Simulation summary

formula  space group  system  method  remark  result  observed
ZrS3  Cmcm  -  rev-vdW-DF2  -  CBM effective mass 0.74 m0  -
GeSnO₄  C2  -  r2SCAN  doubtful  hole effective mass mh* harmonically averaged over directions 4.562 m0  -
cubic ScB₁₂  -  -  r2SCAN-L  -  volume 8 Å³ per atom  volume = 7.80 Å³/atom (diffraction)
Sn₂Si₅C  P3m1  -  HSE06  -  theoretical energy gap 0.0 eV  -
CO₂  P4₂/mnm  under an applied pressure of 2 GPa  LDA  -  CBM effective mass 0.80 m0  -
FeCuNi₃  Imm2  -  PET-OMat-S (machine-learned potential)  -  polycrystalline shear modulus in the Voigt-Reuss-Hill approximation 78.24 GPa; aggregate Young's modulus Y (VRH) 204.2 GPa; Poisson's ratio (Voigt–Reuss–Hill average) 0.305; polycrystalline longitudinal elastic wave velocity vl 5.620 km s⁻¹; transverse elastic wave velocity in the polycrystal 2.978 km s⁻¹; Debye temperature from elastic wave velocities 443.9 K  -
Ta₂W₃Mo₂  R3̄m  -  HSEsol+SOC  -  DOS within ~0.2 eV of EF 0.293 states/eV per atom  -
LiAsO2  P4/nmm  -  mBEEF  -  theoretical energy gap 1.2 eV  -
Fe₂NiPb  P4/mmm  -  r2SCAN  -  compression modulus 131 GPa  -
Sb₂InSn  P4/mmm  (001) in-plane biaxial strain of -1%  HISS  doubtful  strain-induced change in total energy 2.685 meV atom⁻¹  -
Fe₂CoNi₅  Pmmm  -  PET-OMat-S (machine-learned potential)  -  softest optical mode frequency at q = 0 (negative if unstable) 153.8 cm^-1  -
Ne  P6₃/mmc  -  LDA (VWN)  -  CBM effective mass 0.76 m0  Ne (solid, Fm-3m): electron mass = 0.5 m_e (from Wannier series of methyl iodide impurity, impurity absorption spectra)
W3MoSe2Te6  P3m1  -  rev-vdW-DF2  -  volume 24 Å³ per atom  -
ZrAgIn  P6̄2m  -  PBEsol  -  DOS within ~0.2 eV of EF 0.608 states/eV per atom; polycrystalline shear modulus in the Voigt-Reuss-Hill approximation 47.28 GPa; aggregate Young's modulus Y (VRH) 124.4 GPa; elastic tensor component C11 177.5 GPa; elastic tensor component C12 75.32 GPa; elastic tensor component C13 94.92 GPa  -
W₂MoSe₃STe₂  P1  ordering with P1 symmetry, 46% of pairs unlike  rev-vdW-DF2  -  enthalpy of formation -0.5 eV atom⁻¹  -
Ag3Rh3Cu6Al4  Cm  -  PBEsol  -  softest optical mode frequency at q = 0 (negative if unstable) 53.44 cm^-1  -
CrPd₅As  P4/mmm  -  PBEsol  not the ground state  magnetic moment per atom 0.5 Bohr magnetons per atom  -
AuBi  P6₃/mmc  -  PET-OMat-S (machine-learned potential)  -  elastic tensor component C44 15.04 GPa; Poisson's ratio (Voigt–Reuss–Hill average) 0.461; polycrystalline longitudinal elastic wave velocity vl 2.498 km s⁻¹; transverse elastic wave velocity in the polycrystal 0.674 km s⁻¹; Debye temperature from elastic wave velocities 77.01 K  -
Bi₂O₂Se  Immm  fixed Bi₂O₂S cell  PBEsol  -  CBM effective mass 0.16 m0  unstrained Bi2O2Se (tetragonal anti-ThCr2Si2 type, I4/mmm): electron mass = 0.17 m_e (single crystal, in the basal plane, Shubnikov-de Haas)
NbTiSe₄  Cmmm  -  r2SCAN+rVV10  -  theoretical energy gap 0.0 eV  -
KFeF₆  R3̄  -  PBEsol  -  enthalpy of formation -2.1 eV atom⁻¹  -
HfCr₂N  Cm  -  PBEsol+DMFT  -  largest local d moment surviving at long times in the paramagnet 3.082 Bohr magnetons; max. instantaneous d moment 3.465 Bohr magnetons  -
Hf₂Fe₂Ir₂AlGa  P4̄m2  -  r2SCAN  -  enthalpy of formation -0.7 eV atom⁻¹  -
Hf₂TiSiO₈  Cmm2  (001) in-plane biaxial strain of -3%  PBEsol  -  hole effective mass mh* harmonically averaged over directions 2.065 m0; strain-induced change in total energy 26.97 meV atom⁻¹; average of the two in-plane principal stresses (tension taken as positive) -13.73 GPa  -
Pb₂Cd₆Se₄Te₃S  Fmm2  -  PBEsol  -  enthalpy of formation -0.4 eV atom⁻¹  -
K₃RbZnP₂  R3m  -  PET-MAD-S 1.6 (machine-learned potential)  -  softest optical mode frequency at q = 0 (negative if unstable) 45.47 cm^-1  -
ScSbGa₂O₆  R3  -  HSE06  -  theoretical direct band gap 4.013 eV  -
Sc₆S₂Se₂Te₅  C2/m  -  rev-vdW-DF2  -  volume 27 Å³ per atom  -
MgCd3Te4  I-42m  +1.5% biaxial strain in the (110) plane, other dimensions held  HSE06  -  mean distance to the closest neighbouring atom 2.840 Å; minimum first-shell coordination distance d_min of Cd 2.865 Å; largest Cd–ligand distance in the first coordination shell 2.875 Å  -
PdGeSi  P4/nmm  -  MACE-MPA-0 (machine-learned potential)  -  softest optical mode frequency at q = 0 (negative if unstable) 62.48 cm^-1  -
Zr₂AgAuIn₄  Amm2  -  MACE-MPA-0 (machine-learned potential)  -  volume 21 Å³ per atom  -
Be₂SnPbBi₄  I4̄  -  PET-OMAD-S (machine-learned potential)  -  softest optical mode frequency at q = 0 (negative if unstable) 37.59 cm^-1  -